First-principles data

Crystal	Space group	System	experimental value	Method	Result
Ti3WSi4	Pmmm	-	-	MACE-MPA-0 (machine-learned potential)	shear modulus (Hill average) 55.05 GPa; Young's modulus (Hill average) 149.2 GPa
ordered Hg$_{0.5}$Zn$_{0.5}$Se	P3m1, no. 156	-	-	PBE	shear modulus (Hill average) 17.91 GPa; Young's modulus (Hill average) 47.78 GPa; elastic constant C11 69.19 GPa; elastic constant C12 37.23 GPa; elastic constant C13 32.09 GPa; elastic constant C33 93.81 GPa
SnAl$_{2}$Cd$_{3}$O$_{8}$	Cm, no. 8	-	-	MACE-MPA-0 (machine-learned potential)	shear modulus (Hill average) 40.65 GPa; Young's modulus (Hill average) 111.3 GPa; Poisson's ratio (Hill average) 0.369; longitudinal speed of sound in a polycrystal 5.738 km/s; transverse speed of sound in a polycrystal 2.616 km/s; elastic Debye temperature 375.9 K
Zr$_{3}$SrBa$_{2}$O$_{9}$	P-3m1, no. 164	-	-	MACE-MPA-0 (machine-learned potential)	shear modulus (Hill average) 84.46 GPa; Young's modulus (Hill average) 213.7 GPa; elastic constant C11 261.8 GPa; elastic constant C12 91.72 GPa; elastic constant C13 101.9 GPa; elastic constant C33 249.8 GPa
antifluorite Mg$_{2}$Ge	-	-	shear modulus = 46.8 GPa (Voigt average from measured stiffnesses), C11 = 117.9 GPa (sound velocities), C12 = 23 GPa, C44 = 47 GPa (single crystal, 298 K, adiabatic)	vdW-DF-cx	shear modulus (Hill average) 43.60 GPa; Young's modulus (Hill average) 102.4 GPa; elastic constant C11 112.8 GPa; elastic constant C12 22.08 GPa; elastic constant C44 42.47 GPa
B2 CoAl	Pm-3m	on the lattice of CoFe	unstrained CoAl (Pm-3m): Young's modulus = 300 GPa	MACE-MPA-0 (machine-learned potential)	shear modulus (Hill average) 113.2 GPa; Young's modulus (Hill average) 281.2 GPa; elastic constant C11 296.8 GPa; elastic constant C12 124.5 GPa; elastic constant C44 135.8 GPa; Poisson's ratio (Hill average) 0.242
ordered Ga$_{0.5}$Al$_{0.5}$N	P3m1, no. 156	-	-	r2SCAN	shear modulus (Hill average) 122.4 GPa; Young's modulus (Hill average) 306.2 GPa; energy relative to the Pmn21 structure 3.41 meV/atom; Poisson's ratio (Hill average) 0.251; Vickers hardness (empirical estimate) 18.49 GPa
ordered Mg$_{0.5}$Zn$_{0.5}$TeO$_{4}$	P2, no. 3	-	-	PET-OMat-S (machine-learned potential)	shear modulus (Hill average) 62.99 GPa; Young's modulus (Hill average) 161.3 GPa; Poisson's ratio (Hill average) 0.281; longitudinal speed of sound in a polycrystal 6.048 km/s; transverse speed of sound in a polycrystal 3.339 km/s; elastic Debye temperature 489.6 K